Simulation summary

HfGeO₄ (space group I4₁/a, tetragonal), -1.2% (001) biaxial strain; mBJ; calculated band gap 6.4 eV
BiInO3 (space group Cm); GGA-PBEsol; calculated band gap 2.2 eV
SnSi2C (space group R3m); LAK; calculated band gap 0.3 eV
gamma-Ni₂SiO₄; r2SCAN0; calculated band gap 6.4 eV
LuAuO₂ (space group P6₃/mmc, hexagonal); PBEsol+U+D3; calculated band gap 2.2 eV
ordered Mg₀.₅Cd₀.₅PtIn (space group P4̄m2, tetragonal); WC; calculated band gap 0.0 eV
ordered Ba₂AsBr₀.₅I₀.₅ (space group R3̄m, rhombohedral); r2SCAN0+SOC; calculated band gap 2.6 eV
CuSiAsTe (space group R3m, rhombohedral); TPSS; calculated band gap 0.0 eV
ordered Cs₀.₅RbK₀.₅S (space group P4̄m2, tetragonal), +1.2% uniaxial deformation along [100]; LDA; calculated band gap 1.7 eV
Nb₂Cr₃Mo (space group R3̄m, rhombohedral), +0.5% (0001) biaxial strain; HSE06; calculated band gap 0.0 eV
Ba3Sr (space group P-6m2); GGA-PBEsol; calculated band gap 0.0 eV
monoclinic GaTe (space group C2/m, monoclinic), +4.5% uniaxial deformation along [010]; LDA; calculated band gap 0.5 eV; vs expt.: unstrained GaTe (C2/m): band gap 1.66 eV (298 K)
ordered Rb₀.₅K₀.₅NaS (space group P4mm, tetragonal); AM05; calculated band gap 2.4 eV
AlB2-type MoB₂; PBEsol+DMFT; calculated band gap 0.0 eV; vs expt.: band gap 0 eV (hexagonal, metallic, no gap)
Hf3ZrS8 (space group C2/m); HSE06; calculated band gap 1.3 eV
ScNi₂B₂ (space group C2/c, monoclinic); HSE06; calculated band gap 0.0 eV
IrPdGe4 (space group P4/mmm), on the lattice of IrNiGe4; HSE06; calculated band gap 0.0 eV
SnSi2 (space group I41/amd), -0.8% biaxial strain in the (110) plane; PBEsol0; calculated band gap 1.1 eV
GaSe (space group P63/mmc), on the lattice of GaS; rVV10; calculated band gap 0.8 eV; vs expt.: unstrained GaSe (P63/mmc): band gap 2.0 eV
Sr₂Mg₂HfScPd₄ (space group C222, orthorhombic); HISS+SOC; calculated band gap 0.0 eV
WPd₂Ag (space group P4/mmm, tetragonal), +0.75% (001) biaxial strain; PBEsol+DMFT; calculated band gap 0.0 eV
TiSn₂Se₆ (space group C2/m, monoclinic), (001) in-plane biaxial strain of -3%, no out-of-plane cell relaxation; optB88-vdW; calculated band gap 0.0 eV
rhombohedral LaGaO3 (space group R-3c), at 15 GPa; r²SCAN; calculated band gap 5.0 eV; vs expt.: LaGaO3 (orthorhombic perovskite, Pnma) at ambient pressure: band gap 4.4 eV
Au₂ZnSiS₄ (space group Pmn2₁, orthorhombic), -2.4% (001) biaxial strain; r²SCAN (remark: doubtful: two programs disagree under PBEsol); calculated band gap 1.8 eV